AlIn2SbAs2 [I-4m2, No. 119]
functional: DFT-PBE
mean atomic volume: 29 Å³/atom

PtMg2O4 [Imma, No. 74], -0.75% uniaxial strain along [001]
functional: DFT (LDA)
mean atomic volume: 11 Å³/atom

TaBiSe4 [Cm, No. 8]
functional: optB88-vdW
mean atomic volume: 27 Å³/atom

ordered BaZr0.5Ti0.5O3 [P4/mmm, No. 123], -1.5% biaxial strain in the (001) plane
functional: DFT-PBE
mean atomic volume: 14 Å³/atom

AlAg [R-3m]
functional: DFT-PBEsol
mean atomic volume: 16 Å³/atom

AuCu3-type Sn3Th [Pm-3m, No. 221], -2% biaxial strain in the (001) plane
functional: PET-MAD-S 1.6 (machine-learned potential)
mean atomic volume: 26 Å³/atom
experiment: unstrained Sn3Th (Pm-3m): volume = 26.31 Å³/atom (diffraction)

NaAuRe2O8 [I-4], at 3 GPa
functional: DFT-PBEsol
mean atomic volume: 13 Å³/atom

Hg3Pb2S4Se [Imm2, No. 44]
functional: LAK
mean atomic volume: 32 Å³/atom

ordered In0.75Ga0.25Se [P3m1, No. 156], -1% biaxial strain in the (11-20) plane
functional: PBE+D3(BJ)
mean atomic volume: 28 Å³/atom

cubic HfO2 [Fm-3m, No. 225]
functional: r2SCAN+rVV10
mean atomic volume: 11 Å³/atom
experiment: volume = 11.15 Å³/atom (diffraction)

B20 FeSi, +2% biaxial strain in the (111) plane
functional: DFT-PBE
mean atomic volume: 11 Å³/atom

Ga5InN6 [R3, No. 146]
functional: PET-OMat-S (machine-learned potential)
mean atomic volume: 12 Å³/atom

ordered In0.5Ga0.5N [P-4m2, No. 115]
functional: PET-MAD-S 1.6 (machine-learned potential)
mean atomic volume: 13 Å³/atom

CoK2F4 [Fmmm, No. 69]
functional: MACE-MPA-0 (machine-learned potential)
mean atomic volume: 16 Å³/atom

TaTiBa2O6 [P4/mmm, No. 123]
functional: SevenNet-l3i5 (machine-learned potential)
mean atomic volume: 14 Å³/atom

SnGe3O8 [P2]
functional: rigid-ion Morse (force field)
mean atomic volume: 10 Å³/atom

2H-WTe2 [P63/mmc, No. 194]
functional: r2SCAN+rVV10
mean atomic volume: 26 Å³/atom

HfGeSi4N8 [Pm], +2.25% uniaxial strain along [010]
functional: GFN1-xTB (tight binding)
mean atomic volume: 12 Å³/atom

In16Fe7Zr6 [I4/mmm, No. 139]
functional: DFT-PBE
mean atomic volume: 20 Å³/atom

Mo3Ti2HfN6 [P3m1, No. 156]
functional: DFT-PBEsol
mean atomic volume: 10 Å³/atom

ordered Ta0.5Nb0.5B [P21/m, No. 11], P21/m order with 40% unlike pairs
functional: PET-OMat-S (machine-learned potential)
mean atomic volume: 11 Å³/atom

WHfO5 [C2/m, No. 12], Cm order with 86% unlike pairs
functional: DFT-PBE
mean atomic volume: 14 Å³/atom

wurtzite BeO [P63mc, No. 186], +3% uniaxial strain along [11-20]
functional: DFT-PBEsol
mean atomic volume: 7 Å³/atom
experiment: unstrained BeO (P63mc): volume = 6.90 Å³/atom (diffraction)

Sr3AsSb [Pm-3m]
functional: SevenNet-0 (machine-learned potential)
mean atomic volume: 40 Å³/atom